Relaxed structures from a DFT study of interstitial Co in Ga2O3 (C2/m)

They can include metastable forms and reference structures, such as a clean host or a free molecule. Learned potentials proposed many of the starting structures, and made any amorphous part.

A periodic cell (CoGa32O48, charge +3, net moment 4 μB), relaxed in DD-RSH-CAM with forces of up to 0.12 eV/Å left:
81
Lattice="7.5168 1.5199 -5.6385 -6.1282 7.5993 -0.0024 4.7396 7.5993 5.6432" pbc="T T T"
O 3.42 6.102 -5.274
Ga 5.291 3.069 -4.685
Ga 5.307 6.066 -4.594
O 7.166 3.011 -4.277
O 1.057 7.576 -4.272
Ga 8.14 4.526 -4.008
Ga 2.045 6.058 -4.013
Ga 2.001 9.1 -3.985
O 4.853 1.491 -3.636
O 5.005 4.536 -3.434
O 5.059 7.609 -3.43
O 2.571 3.01 -2.156
O 2.48 6.085 -2.229
O 8.612 7.593 -2.204
O 2.497 9.11 -2.217
O 2.459 12.137 -2.236
Ga -0.973 9.062 -1.938
Ga 5.404 4.501 -1.654
Ga 5.48 7.567 -1.652
Ga 5.523 10.641 -1.708
Ga -0.71 6.097 -1.64
O 0.275 4.57 -1.393
O 6.422 12.187 -1.404
O 6.387 6.016 -1.349
O 0.191 7.72 -1.289
O 6.411 9.101 -1.329
O 0.164 10.467 -1.33
Ga 2.181 4.565 -1.069
Ga 8.297 6.055 -1.059
Ga 2.227 7.579 -1.113
Ga 2.279 10.655 -1.107
Ga 2.094 1.522 -1.024
Ga 8.279 9.082 -0.937
O 4.046 4.565 -0.372
O 10.2 9.078 -0.392
O 4.13 10.621 -0.424
O 4.067 13.64 -0.378
O -2.051 6.118 -0.332
O 4.106 7.63 -0.347
O -1.934 9.045 -0.313
O 2.048 6.1 0.335
O 8.147 7.534 0.345
O 1.991 9.144 0.324
Co 0.022 9.233 0.295
O 2.028 12.103 0.346
O 2.015 2.996 0.372
O -4.165 7.622 0.356
O 8.152 10.671 0.386
Ga 4.18 9.194 0.877
Ga 3.941 6.048 0.973
Ga 3.923 15.137 0.953
Ga -2.395 7.568 1.057
Ga -2.325 10.702 1.12
Ga 3.911 12.159 1.059
O -0.304 4.545 1.332
O -0.385 10.67 1.296
O 5.812 6.087 1.415
O 5.934 9.097 1.42
O 5.823 12.12 1.386
O 0.115 7.747 1.461
Ga 0.701 6.004 1.648
Ga 6.88 7.555 1.699
Ga 6.872 10.649 1.709
Ga 0.679 12.133 1.652
Ga 1.771 8.537 2.083
O 3.584 10.557 2.147
O 3.541 4.617 2.216
O 3.441 7.703 2.206
O -2.512 9.098 2.178
O 3.605 13.681 2.217
O 1.134 12.157 3.42
O 1.18 15.223 3.479
O 1.184 9.114 3.62
Ga 4.01 10.664 3.947
Ga 4.042 7.6 4.014
Ga -2.096 12.172 3.979
O 4.979 9.136 4.245
O -1.106 13.694 4.235
Ga 0.79 10.679 4.626
Ga 0.803 13.662 4.573
O 2.696 10.675 5.271

A periodic cell (CoGa32O48, charge +3, net moment 2 μB), relaxed in DD-RSH-CAM with forces of up to 0.13 eV/Å left:
81
Lattice="7.5168 1.5199 -5.6385 -6.1282 7.5993 -0.0024 4.7396 7.5993 5.6432" pbc="T T T"
O 3.409 6.044 -5.264
Ga 5.328 3.053 -4.703
Ga 5.308 6.045 -4.589
O 7.21 3.012 -4.279
O 1.082 7.589 -4.295
Ga 8.155 4.556 -3.987
Ga 2.029 6.049 -4.008
Ga 2.064 9.103 -3.973
O 4.871 1.488 -3.661
O 5.027 4.498 -3.43
O 4.973 7.551 -3.421
O 2.473 6.073 -2.228
O 8.542 7.618 -2.24
O 2.469 9.101 -2.171
O 2.437 12.123 -2.202
O 2.613 3.015 -2.14
Ga -0.955 9.041 -1.955
Ga -0.742 6.063 -1.67
Ga 5.473 7.531 -1.682
Ga 5.484 10.643 -1.728
Ga 5.386 4.48 -1.638
O 0.297 4.568 -1.407
O 0.177 7.661 -1.383
O 6.382 12.176 -1.371
O 6.38 5.993 -1.334
O 6.358 9.095 -1.311
O 0.152 10.441 -1.272
Ga 2.195 4.564 -1.054
Ga 8.287 6.073 -1.093
Ga 2.157 7.556 -1.107
Ga 2.2 10.637 -1.068
Ga 2.159 1.513 -0.988
Ga 8.276 9.085 -1.015
O 4.032 4.617 -0.36
O -2.068 6.023 -0.366
O 4.105 7.628 -0.362
O 10.21 9.088 -0.449
O 4.109 10.59 -0.367
O 4.067 13.638 -0.405
O -1.9 9.095 -0.32
O 2.014 6.17 0.343
O 8.173 7.527 0.315
Co -0.054 9.157 0.316
O 8.173 10.665 0.349
O 2.024 3.025 0.377
O -4.093 7.611 0.373
O 1.798 9.122 0.381
O 2.024 12.064 0.379
Ga 4.4 9.112 0.784
Ga 3.945 15.142 0.921
Ga 3.916 6.083 0.99
Ga 3.903 12.168 1.003
Ga -2.29 7.546 1.108
Ga -2.32 10.722 1.154
O -0.297 4.57 1.339
O -0.381 7.647 1.29
O -0.449 10.698 1.343
O 5.812 6.124 1.424
O 5.804 12.087 1.408
O 6.053 9.099 1.462
Ga 0.627 6.134 1.613
Ga 6.965 7.528 1.719
Ga 6.951 10.674 1.723
Ga 0.614 12.132 1.651
O 3.509 4.667 2.226
O 3.533 7.782 2.194
O -2.619 9.122 2.201
Ga 2.186 9.123 2.177
O 3.536 10.457 2.213
O 3.607 13.657 2.175
O 1.117 12.128 3.417
O 1.072 9.116 3.522
O 1.252 15.212 3.496
Ga 4.1 7.59 4.002
Ga 4.087 10.65 4.029
Ga -2.081 12.181 3.968
O -1.067 13.683 4.24
O 5.047 9.12 4.262
Ga 0.757 10.665 4.632
Ga 0.842 13.644 4.589
O 2.707 10.629 5.258

A periodic cell (CoGa32O48, charge +3, net moment 4 μB), relaxed in DD-RSH-CAM with forces of up to 0.16 eV/Å left:
81
Lattice="7.5168 1.5199 -5.6385 -6.1282 7.5993 -0.0024 4.7396 7.5993 5.6432" pbc="T T T"
O 3.402 6.043 -5.274
Ga 5.323 3.05 -4.702
Ga 5.297 6.041 -4.594
O 7.199 3.012 -4.267
O 1.073 7.588 -4.28
Ga 8.146 4.553 -3.983
Ga 2.031 6.053 -4.006
Ga 2.054 9.102 -3.971
O 4.866 1.491 -3.646
O 5.006 4.5 -3.437
O 4.949 7.541 -3.422
O 2.594 3.03 -2.153
O 2.464 6.086 -2.222
O 8.562 7.608 -2.236
O 2.476 9.104 -2.174
O 2.454 12.125 -2.204
Ga -0.953 9.084 -1.937
Ga -0.739 6.095 -1.656
Ga 5.474 7.53 -1.691
Ga 5.485 10.639 -1.735
Ga 5.389 4.489 -1.648
O 0.291 4.593 -1.395
O 6.389 12.17 -1.39
O 6.388 5.996 -1.344
O 0.17 7.708 -1.317
O 6.362 9.091 -1.319
O 0.161 10.471 -1.287
Ga 2.189 4.572 -1.058
Ga 8.295 6.069 -1.09
Ga 2.175 7.568 -1.095
Ga 2.204 10.639 -1.069
Ga 2.186 1.508 -0.997
Ga 8.281 9.08 -1.021
O 4.033 4.606 -0.361
O -2.078 6.029 -0.365
O 4.114 7.613 -0.367
O -1.988 9.103 -0.363
O 10.214 9.091 -0.444
O 4.121 10.602 -0.378
O 4.067 13.638 -0.395
O 8.173 7.527 0.315
O 8.17 10.658 0.336
O 2.004 3.041 0.375
O 2.017 6.172 0.356
O -4.112 7.596 0.375
Co -0.049 9.148 0.395
O 1.894 9.128 0.381
O 2.029 12.064 0.386
Ga 4.384 9.115 0.762
Ga 3.94 15.147 0.933
Ga 3.917 6.08 0.993
Ga 3.91 12.169 1.016
Ga -2.314 7.526 1.094
Ga -2.349 10.713 1.129
O -0.311 4.563 1.345
O -0.398 7.606 1.309
O -0.428 10.668 1.312
O 5.814 6.109 1.412
O 6.039 9.099 1.446
O 5.808 12.094 1.402
Ga 0.63 6.111 1.623
Ga 0.63 12.136 1.647
Ga 6.952 7.529 1.707
Ga 6.943 10.671 1.711
O 3.532 4.646 2.219
O 3.556 7.775 2.201
O -2.599 9.117 2.182
Ga 2.223 9.123 2.191
O 3.555 10.471 2.221
O 3.612 13.665 2.191
O 1.112 12.118 3.411
O 1.07 9.11 3.498
O 1.221 15.193 3.481
Ga 4.116 7.595 4.014
Ga 4.103 10.66 4.038
Ga -2.089 12.171 3.972
O -1.078 13.672 4.245
O 5.059 9.127 4.278
Ga 0.758 10.658 4.628
Ga 0.828 13.639 4.582
O 2.707 10.629 5.254

A periodic cell (CoGa32O48, charge +5, net moment 2 μB), relaxed in DD-RSH-CAM:
81
Lattice="7.5168 1.5199 -5.6385 -6.1282 7.5993 -0.0024 4.7396 7.5993 5.6432" pbc="T T T"
O 3.41 6.088 -5.268
Ga 5.339 3.063 -4.668
Ga 5.313 6.079 -4.595
O 7.229 3.057 -4.307
O 1.099 7.57 -4.276
Ga 2.061 6.053 -3.98
Ga 8.15 4.587 -3.943
Ga 1.977 9.108 -3.918
O 5.062 1.525 -3.52
O 5.025 4.533 -3.437
O 5.006 7.599 -3.445
O 2.658 2.854 -2.157
O 2.519 6.048 -2.203
O 8.62 7.628 -2.198
O 2.493 9.137 -2.176
O 2.508 12.162 -2.196
Ga 4.024 1.48 -2.117
Ga 5.363 4.592 -1.669
Ga 5.49 7.575 -1.694
Ga 5.535 10.651 -1.721
Ga -0.668 6.138 -1.619
O 0.307 4.565 -1.408
O 6.411 12.19 -1.36
O 6.409 6.043 -1.339
O 6.412 9.104 -1.333
O 0.264 10.598 -1.19
O 0.309 7.626 -1.111
Ga 2.234 7.568 -1.097
Ga 2.361 10.677 -1.056
Ga 2.185 4.587 -0.998
Ga 8.329 6.083 -1.041
Ga 8.3 9.097 -0.965
Ga 1.792 1.533 -0.8
O 4.043 4.545 -0.381
O -2.086 6.113 -0.376
O 4.12 7.613 -0.373
O 10.197 9.107 -0.382
O 4.17 10.603 -0.365
O 4.101 13.674 -0.37
O -1.852 9.087 -0.304
Co 0.001 9.12 -0.002
O 1.856 9.154 0.302
O 2.002 3.024 0.372
O 2.084 6.086 0.383
O -4.176 7.636 0.363
O 8.194 7.561 0.372
O 8.181 10.654 0.393
O 2.081 12.132 0.375
Ga 4.318 9.105 0.803
Ga 3.938 6.049 0.999
Ga 3.925 12.225 1.04
Ga 3.968 15.169 0.998
Ga -2.363 7.563 1.052
O -0.304 10.609 1.116
Ga -2.232 10.668 1.093
O -0.261 7.643 1.19
O -0.285 4.6 1.341
O 5.814 6.076 1.409
O 5.989 9.087 1.448
O 5.806 12.105 1.451
Ga 0.664 12.105 1.619
Ga 0.764 6.049 1.672
Ga 6.888 7.513 1.661
Ga 6.878 10.661 1.68
Ga 2.089 9.169 2.119
O 3.608 4.587 2.203
O 3.456 7.791 2.156
O -2.495 9.102 2.173
O 3.465 10.496 2.176
O 3.632 13.706 2.243
O 1.101 12.137 3.402
O 1.062 9.118 3.53
O 1.262 15.348 3.466
Ga 3.975 7.579 3.962
Ga 3.969 10.73 3.983
Ga -2.067 12.187 3.98
O 4.865 9.154 4.192
O -1.077 13.737 4.191
Ga 0.764 10.674 4.649
Ga 0.807 13.618 4.602
O 2.667 10.683 5.276

A periodic cell (CoGa32O48, charge +5, net moment 6 μB), relaxed in DD-RSH-CAM with forces of up to 0.11 eV/Å left:
81
Lattice="7.5168 1.5199 -5.6385 -6.1282 7.5993 -0.0024 4.7396 7.5993 5.6432" pbc="T T T"
O 3.405 6.086 -5.28
Ga 5.333 3.066 -4.662
Ga 5.304 6.074 -4.596
O 7.22 3.057 -4.286
O 1.089 7.571 -4.259
Ga 2.065 6.06 -3.985
Ga 8.14 4.586 -3.929
Ga 1.969 9.107 -3.909
O 5.056 1.525 -3.512
O 5.004 4.537 -3.44
O 4.973 7.591 -3.445
O 2.638 2.867 -2.173
O 2.512 6.056 -2.204
O 8.638 7.624 -2.196
O 2.472 9.131 -2.161
O 2.539 12.17 -2.195
Ga 3.982 1.49 -2.142
Ga 5.366 4.605 -1.675
Ga 5.501 7.575 -1.708
Ga 5.543 10.654 -1.73
Ga -0.688 6.118 -1.621
O 0.308 4.568 -1.401
O 6.42 9.104 -1.352
O 6.422 12.19 -1.379
O 6.421 6.051 -1.349
O 0.293 10.673 -1.211
O 0.295 7.603 -1.063
Ga 2.265 7.561 -1.084
Ga 2.366 10.689 -1.051
Ga 2.184 4.593 -1.004
Ga 8.336 6.087 -1.04
Ga 8.306 9.096 -0.973
Ga 1.82 1.527 -0.765
O 4.038 4.549 -0.385
O -2.099 6.106 -0.381
O 4.135 7.6 -0.384
O 10.203 9.109 -0.376
O 4.186 10.62 -0.383
O 4.106 13.676 -0.359
O -1.96 9.08 -0.325
Co -0.002 9.12 -0.001
O 1.958 9.161 0.324
O 1.988 3.04 0.385
O 2.086 6.089 0.387
O -4.191 7.62 0.381
O 8.19 7.562 0.37
O 8.175 10.652 0.385
O 2.094 12.137 0.38
Ga 4.297 9.112 0.766
Ga 3.939 6.046 1.005
Ga -2.37 7.551 1.05
Ga 3.963 15.174 1
O -0.297 10.636 1.064
Ga -2.268 10.677 1.082
Ga 3.931 12.226 1.051
O -0.295 7.568 1.211
O -0.297 4.59 1.351
O 5.815 6.074 1.403
O 5.97 9.094 1.423
O 5.808 12.12 1.444
Ga 6.87 7.525 1.649
Ga 0.683 12.123 1.62
Ga 0.759 6.036 1.677
Ga 6.862 10.666 1.664
Ga 2.138 9.154 2.144
O 3.612 4.582 2.205
O 3.482 7.776 2.174
O -2.477 9.109 2.16
O 3.489 10.506 2.193
O 3.624 13.709 2.247
O 1.109 12.132 3.396
O 1.243 15.336 3.45
O 1.067 9.117 3.517
Ga 3.997 7.574 3.979
Ga 3.99 10.717 3.996
Ga -2.071 12.18 3.984
O 4.889 9.146 4.22
O -1.075 13.721 4.199
Ga 0.771 10.667 4.644
Ga 0.802 13.615 4.592
O 2.671 10.68 5.276

A periodic cell (CoGa32O48, charge +5, net moment 6 μB), relaxed in HSE06 with forces of up to 0.12 eV/Å left:
81
Lattice="7.5168 1.5199 -5.6385 -6.1282 7.5993 -0.0024 4.7396 7.5993 5.6432" pbc="T T T"
O 3.403 6.077 -5.274
Ga 5.342 3.061 -4.655
Ga 5.295 6.063 -4.574
O 7.232 3.057 -4.292
O 1.084 7.57 -4.249
Ga 2.066 6.061 -3.981
Ga 8.132 4.602 -3.929
Ga 1.985 9.105 -3.907
O 5.085 1.521 -3.501
O 4.993 4.521 -3.417
O 4.95 7.588 -3.437
O 2.647 2.897 -2.174
O 2.55 6.052 -2.211
O 8.649 7.64 -2.219
O 2.497 9.123 -2.16
O 2.562 12.173 -2.203
Ga 3.996 1.517 -2.133
Ga 5.508 7.559 -1.708
Ga 5.526 10.655 -1.732
Ga 5.396 4.561 -1.647
Ga -0.734 6.075 -1.648
O 0.306 4.56 -1.423
O 6.427 12.19 -1.39
O 6.435 6.038 -1.347
O 6.408 9.104 -1.347
Ga 8.346 6.099 -1.062
O 0.286 7.573 -1.121
Ga 2.305 7.555 -1.081
O 0.29 10.657 -1.126
Ga 2.316 10.691 -1.059
Ga 2.188 4.59 -1.019
Ga 8.297 9.1 -0.98
Ga 1.821 1.518 -0.761
O 4.047 4.544 -0.364
O -2.096 6.098 -0.379
O 4.156 7.592 -0.372
O 10.205 9.108 -0.38
O 4.17 10.631 -0.386
O 4.108 13.685 -0.364
O -1.969 9.121 -0.313
Co -0.001 9.12 -0.003
O 1.968 9.12 0.312
O 1.967 3.048 0.373
O 2.077 6.095 0.365
O -4.175 7.61 0.385
O 8.181 7.572 0.36
O 8.174 10.652 0.388
O 2.092 12.146 0.379
Ga 4.295 9.123 0.763
Ga 3.935 6.049 1.02
Ga 3.927 12.218 1.03
Ga 3.958 15.18 0.993
Ga -2.32 7.55 1.057
O -0.292 7.585 1.128
Ga -2.309 10.685 1.079
O -0.288 10.666 1.123
O -0.311 4.605 1.349
O 5.816 6.081 1.425
O 5.963 9.105 1.442
O 5.795 12.127 1.44
Ga 0.73 12.167 1.649
Ga 0.73 6.079 1.65
Ga 6.873 7.538 1.657
Ga 6.861 10.678 1.669
Ga 2.122 9.125 2.135
O 3.573 4.587 2.212
O 3.473 7.744 2.175
O -2.501 9.117 2.159
O 3.468 10.5 2.187
O 3.576 13.704 2.226
O 1.159 12.137 3.418
O 1.038 9.121 3.505
O 1.263 15.34 3.455
Ga 3.998 7.561 3.975
Ga 3.986 10.703 3.987
Ga -2.072 12.179 3.98
O 4.896 9.135 4.2
O -1.062 13.714 4.202
Ga 0.807 13.623 4.613
Ga 0.775 10.661 4.652
O 2.681 10.67 5.287

A periodic cell (CoGa32O48, net moment 1 μB), relaxed in HSE06:
81
Lattice="7.5168 1.5199 -5.6385 -6.1282 7.5993 -0.0024 4.7396 7.5993 5.6432" pbc="T T T"
O 3.437 6.089 -5.263
Ga 5.298 3.006 -4.613
Ga 5.29 6.088 -4.594
O 7.186 2.99 -4.275
O 1.098 7.584 -4.258
Ga 2.088 6.067 -3.977
Ga 2.101 9.102 -3.983
O 4.959 1.496 -3.456
O 4.993 4.547 -3.466
O 4.956 7.575 -3.422
O 4.759 10.361 -3.279
O 2.574 3.038 -2.234
O 2.548 6.055 -2.206
O 8.609 7.609 -2.191
O 2.455 9.104 -2.19
O 2.438 12.149 -2.238
Ga 5.459 4.597 -1.719
Ga -0.743 6.072 -1.671
Ga 5.438 7.637 -1.66
Ga -0.659 9.081 -1.723
Ga 5.454 10.681 -1.591
Ga 5.462 13.651 -1.593
O 0.245 4.561 -1.431
O 6.412 6.105 -1.364
O 0.281 7.564 -1.373
O 6.426 9.143 -1.326
O 0.241 10.64 -1.341
O 6.527 12.164 -1.294
Ga 2.147 1.533 -1.065
Ga 2.143 4.541 -1.064
Ga 2.194 7.573 -1.055
Ga 8.317 6.096 -1.033
Ga 8.321 9.113 -1.025
Ga 2.176 10.622 -1.03
O 4.12 4.593 -0.402
O 4.092 7.597 -0.365
O -2.003 9.088 -0.404
O 10.213 9.081 -0.363
O -2.048 6.105 -0.345
O 4.07 10.645 -0.33
O 4.082 13.677 -0.328
O 1.845 3.035 0.184
O 2.015 6.075 0.332
O -4.102 7.609 0.338
O 2.047 9.095 0.344
O 2.04 12.179 0.331
O 8.147 7.592 0.373
O 8.185 10.623 0.374
Ga -1.838 10.639 0.679
Ga 3.909 6.123 1.043
Ga 3.928 9.137 1.036
Ga 3.924 15.18 1.036
Ga -2.212 7.567 1.061
Ga 3.923 12.162 1.05
O -0.328 4.598 1.351
O 5.827 6.067 1.404
O -0.292 7.624 1.402
O 5.829 9.127 1.376
O -0.113 10.645 1.39
O 5.83 12.152 1.377
Ga 0.57 3.035 1.552
Ga 0.702 6.087 1.663
Ga 6.81 7.605 1.669
Ga 0.791 9.082 1.7
Ga 6.835 10.638 1.651
Ga 0.787 12.209 1.696
O 3.557 7.636 2.185
O 3.534 10.646 2.194
O 3.543 13.678 2.202
O 3.376 4.855 2.358
Co -3.189 10.653 2.376
O 1.151 15.213 3.435
O 1.214 9.104 3.466
O 1.217 12.191 3.463
Ga 4.013 7.56 3.956
Ga 4.027 10.622 3.954
O 4.986 9.088 4.218
O -1.084 13.675 4.293
Ga 0.876 10.646 4.599
Ga 0.806 13.702 4.606
O 2.717 10.636 5.284

A periodic cell (CoGa32O48, charge +2, net moment 3 μB), relaxed in HSE06:
81
Lattice="7.5168 1.5199 -5.6385 -6.1282 7.5993 -0.0024 4.7396 7.5993 5.6432" pbc="T T T"
O 3.423 6.067 -5.282
Ga 5.337 3.052 -4.632
Ga 5.306 6.074 -4.594
O 7.233 3.044 -4.253
O 1.097 7.635 -4.266
Ga 8.216 4.563 -3.955
Ga 2.085 6.116 -3.972
Ga 2.1 9.137 -3.932
O 4.938 1.538 -3.484
O 4.961 4.55 -3.459
O 4.908 7.579 -3.445
O 2.588 3.085 -2.185
O 2.56 6.139 -2.201
O 8.641 7.634 -2.21
O 2.564 12.169 -2.188
O 2.544 9.15 -2.144
Ga 5.415 4.563 -1.678
Ga -0.712 6.134 -1.657
Ga 5.433 7.572 -1.71
Ga -0.739 9.152 -1.718
Ga 5.436 10.659 -1.709
O 6.421 6.071 -1.374
O 0.271 7.656 -1.363
O 0.274 10.647 -1.368
O 6.376 12.183 -1.369
O 0.344 4.662 -1.343
O 6.355 9.113 -1.337
Ga 2.24 4.62 -1.055
Ga 8.331 6.094 -1.055
Ga 2.256 1.544 -1.04
Ga 2.173 7.621 -1.031
Ga 8.256 9.091 -1.003
Ga 2.172 10.677 -1.024
O 4.082 4.623 -0.364
O -2.054 6.052 -0.368
O 4.113 7.627 -0.357
O -2.029 9.141 -0.361
O 10.219 9.168 -0.425
O 4.112 10.66 -0.358
O 4.085 13.702 -0.354
O 8.183 7.601 0.35
O 8.174 10.66 0.307
O 2.023 3.08 0.361
O 2.054 6.162 0.387
O -4.11 7.605 0.366
O 2.055 12.147 0.387
O 1.992 9.15 0.477
Ga 4.248 9.145 0.785
Ga 3.94 6.097 1.039
Ga -2.285 7.572 1.032
Ga -2.285 10.701 1.041
Ga 3.947 12.211 1.044
Ga 3.938 15.21 1.038
O -0.398 7.514 1.329
O -0.395 10.746 1.322
O -0.302 4.548 1.368
O 5.841 6.126 1.393
Ga 0.345 9.128 1.426
O 5.979 9.15 1.403
O 5.849 12.178 1.395
Ga 0.689 6.063 1.651
Ga 6.904 7.593 1.698
Ga 6.915 10.707 1.686
Ga 0.685 12.192 1.657
O 3.531 4.626 2.209
O -2.536 9.136 2.173
O 3.581 13.698 2.21
O 3.707 7.683 2.266
O 3.712 10.628 2.264
Co 2.55 9.159 2.586
O 0.869 9.12 3.329
O 1.162 12.124 3.42
O 1.196 15.198 3.464
Ga -2.119 12.176 3.967
Ga 4.191 7.587 4.097
Ga 4.192 10.718 4.096
O 5.105 9.151 4.309
O -1.052 13.637 4.281
Ga 0.741 10.685 4.635
Ga 0.845 13.659 4.585
O 2.708 10.61 5.217

A periodic cell (CoGa32O48, net moment 1 μB), relaxed in DD-RSH-CAM with forces of up to 0.13 eV/Å left:
81
Lattice="7.5168 1.5199 -5.6385 -6.1282 7.5993 -0.0024 4.7396 7.5993 5.6432" pbc="T T T"
O 3.436 6.095 -5.248
Ga 5.271 2.981 -4.627
Ga 5.263 6.101 -4.605
O 7.147 2.945 -4.297
O 1.098 7.578 -4.257
Ga 7.912 4.548 -4.121
Ga 2.078 6.065 -3.972
Ga 2.094 9.088 -3.984
O 4.977 1.478 -3.462
O 5.047 4.54 -3.481
O 4.977 7.56 -3.414
O 4.846 10.332 -3.286
O 2.419 12.145 -2.319
O 2.505 3.042 -2.185
O 2.506 6.048 -2.195
O 8.588 7.6 -2.193
O 2.423 9.107 -2.191
Ga 5.466 4.6 -1.727
Ga -0.736 6.064 -1.661
Ga 5.449 7.642 -1.654
Ga -0.644 9.074 -1.734
Ga 5.46 10.698 -1.59
Ga 5.465 13.637 -1.596
O 0.242 4.551 -1.39
O 6.421 6.101 -1.377
O 0.281 7.557 -1.369
O 6.425 9.147 -1.306
O 0.24 10.642 -1.341
O 6.564 12.166 -1.301
Ga 2.138 1.53 -1.032
Ga 2.135 4.546 -1.03
Ga 8.32 6.1 -1.034
Ga 2.194 7.571 -1.045
Ga 8.312 9.109 -1.022
Ga 2.182 10.616 -1.03
O 4.122 4.591 -0.431
O -2.064 6.109 -0.355
O 4.089 7.593 -0.378
O -1.998 9.095 -0.434
O 10.194 9.079 -0.38
O 4.06 10.628 -0.326
O 4.07 13.695 -0.324
O 1.832 3.037 0.319
O 2.031 6.075 0.349
O 2.054 12.181 0.308
O -4.094 7.612 0.357
O 8.152 7.592 0.381
O 2.056 9.09 0.35
O 8.181 10.617 0.399
Ga -1.742 10.641 0.614
Ga 3.937 9.148 1.033
Ga 3.931 12.165 1.038
Ga 3.923 15.168 1.03
Ga 3.929 6.146 1.057
Ga -2.202 7.551 1.075
O -0.364 4.633 1.329
O 5.857 6.079 1.382
O -0.273 7.619 1.388
O 5.837 9.138 1.385
O -0.066 10.651 1.383
O 5.835 12.149 1.375
Ga 0.704 6.089 1.661
Ga 6.812 7.62 1.671
Ga 0.8 9.075 1.704
Ga 6.828 10.641 1.676
Ga 0.805 12.226 1.69
O 3.608 7.664 2.19
O 3.56 10.659 2.192
O 3.573 13.667 2.21
O 3.469 4.883 2.343
Co -3.309 10.65 2.295
O 1.106 15.225 3.447
O 1.199 9.095 3.47
O 1.205 12.205 3.461
Ga 4.024 10.622 3.948
Ga 4.024 7.561 3.967
O 4.982 9.1 4.255
O -1.091 13.674 4.316
Ga 0.884 10.649 4.595
Ga 0.796 13.708 4.609
O 2.712 10.633 5.275

A periodic cell (CoGa32O48, charge +2, net moment 3 μB), relaxed in DD-RSH-CAM with forces of up to 0.12 eV/Å left:
81
Lattice="7.5168 1.5199 -5.6385 -6.1282 7.5993 -0.0024 4.7396 7.5993 5.6432" pbc="T T T"
O 3.429 6.055 -5.272
Ga 5.351 3.051 -4.648
Ga 5.31 6.07 -4.598
O 7.239 3.045 -4.258
O 1.104 7.632 -4.272
Ga 2.083 6.118 -3.971
Ga 8.205 4.563 -3.95
Ga 2.087 9.137 -3.926
O 4.982 1.539 -3.492
O 4.995 4.548 -3.464
O 4.94 7.57 -3.446
O 2.547 3.09 -2.176
O 2.521 6.145 -2.192
O 8.603 7.633 -2.21
O 2.524 12.164 -2.176
O 2.493 9.151 -2.128
Ga 5.415 4.569 -1.676
Ga -0.708 6.129 -1.651
Ga 5.445 7.571 -1.708
Ga -0.733 9.152 -1.716
Ga 5.441 10.66 -1.705
O 6.418 6.071 -1.363
O 0.257 7.652 -1.361
O 0.257 10.653 -1.361
O 6.376 12.178 -1.364
O 0.34 4.66 -1.328
O 6.355 9.115 -1.338
Ga 2.234 4.626 -1.051
Ga 8.332 6.096 -1.053
Ga 2.25 1.543 -1.033
Ga 2.152 7.624 -1.016
Ga 8.264 9.097 -1.003
Ga 2.149 10.675 -1.006
O 4.068 4.638 -0.374
O -2.069 6.046 -0.383
O 4.112 7.645 -0.365
O -2.044 9.142 -0.384
O 10.222 9.17 -0.442
O 4.11 10.637 -0.364
O 4.081 13.692 -0.361
O 8.187 10.665 0.313
O 2.027 3.084 0.384
O 2.06 6.179 0.406
O -4.106 7.602 0.391
O 8.201 7.602 0.356
O 2.063 12.134 0.405
O 1.927 9.154 0.502
Ga 4.326 9.141 0.767
Ga 3.943 6.108 1.048
Ga -2.294 7.561 1.028
Ga -2.293 10.713 1.036
Ga 3.949 15.206 1.036
Ga 3.953 12.204 1.054
O -0.414 7.504 1.312
O -0.413 10.756 1.31
O -0.299 4.547 1.363
O 5.851 6.128 1.378
O 6.034 9.15 1.382
O 5.861 12.18 1.383
Ga 0.275 9.128 1.458
Ga 0.674 6.065 1.647
Ga 6.918 7.583 1.699
Ga 6.926 10.718 1.688
Ga 0.672 12.19 1.651
O 3.566 4.633 2.213
O -2.482 9.136 2.166
O 3.617 13.695 2.209
O 3.757 7.702 2.255
O 3.765 10.619 2.259
Co 2.532 9.169 2.485
O 0.874 9.119 3.331
O 1.12 12.122 3.418
O 1.152 15.191 3.473
Ga -2.106 12.174 3.977
Ga 4.199 7.59 4.085
Ga 4.203 10.714 4.092
O 5.103 9.149 4.325
O -1.058 13.639 4.297
Ga 0.744 10.678 4.636
Ga 0.836 13.649 4.59
O 2.712 10.607 5.203
